First-principles data

Crystal & Symmetry & Case & Functional & Average volume per atom [Å^3/atom] & expt. \\
\hline
Sr$_{2}$ZnTeO$_{6}$ & Fm$\bar{3}$m & - & DFT (r2SCAN) & 12.6 & - \\
lithiophilite (lithium manganese phosphate) & - & - & hybrid DFT (HSE06) & 10.8 & volume 10.81 Å³/atom (diffraction) \\
ScWB$_{4}$ & P6/mmm & - & DFT (r2SCAN) & 9.2 & - \\
Mn$_{2}$Sn & P6$_{3}$/mmc & - & DFT (r2SCAN) & 17.7 & volume 15.48 Å³/atom (diffraction) \\
ScMg$_{2}$NiAl$_{2}$ & Cmcm & - & DFT (PBE) & 18.3 & - \\
L12-ordered CoPt$_{3}$ & - & - & DFT (PBE) & 14.7 & volume 14.06 Å³/atom (diffraction) \\
Co$_{5}$Ga$_{3}$ & Immm & - & DFT (r2SCAN) & 11.6 & - \\
MgNiSe$_{2}$ & P$\bar{3}$m1 & - & DFT (r2SCAN) & 18.6 & - \\
CaFeSi & P4/nmm & - & DFT (r2SCAN) & 19.2 & - \\
Zr2TiI6 (zirconium titanium iodide) & P2_1/m, monoclinic & - & r2SCAN+rVV10 & 32.5 & - \\
TbNiGe$_{2}$ & Cmcm & - & DFT (PBE) & 18.1 & volume 17.06 Å³/atom (diffraction) \\
SiPN$_{3}$ & Pna2$_{1}$ & - & DFT (r2SCAN) & 11.2 & - \\
K3CeF6 (potassium cerium fluoride) & P2_1/c, monoclinic & - & r2SCAN+U & 19.6 & - \\
K$_{2}$MgSc$_{2}$S$_{5}$ & R3m & - & r2SCAN+rVV10 & 22.3 & - \\
La5CoGe3 & P63/mcm & - & DFT (r2SCAN) & 28.1 & - \\
Li$_{2}$Au$_{2}$I$_{5}$Br$_{3}$ & P1 & spin polarization neglected & r2SCAN+rVV10 & 30.6 & - \\
P$_{4}$O$_{7}$ (tetraphosphorus heptoxide) & Cc & - & r2SCAN+D4 & 14.5 & P4O7 (P21/c): volume 15.11 Å³/atom (diffraction) \\
PtGeSe & Pca2$_{1}$ & - & r2SCAN+rVV10 & 18.4 & volume 18.24 Å³/atom (diffraction) \\
LiBe(SO4)F & P21/m & - & hybrid DFT (HSE06) & 10.6 & - \\
KCuHfS$_{3}$ & Cmcm & - & DFT (PBE) & 21.9 & - \\
YCuSn & P63/mmc & - & DFT (r2SCAN) & 21.9 & - \\
ZnCrF7 & Imma & - & r2SCAN+U & 13.8 & - \\
MnBr$_{2}$ (manganese bromide) & Cmcm & - & r2SCAN+U+rVV10 & 27.8 & - \\
Te$_{2}$Cl (ditellurium chloride) & C2/m & - & HSEsol & 31.8 & - \\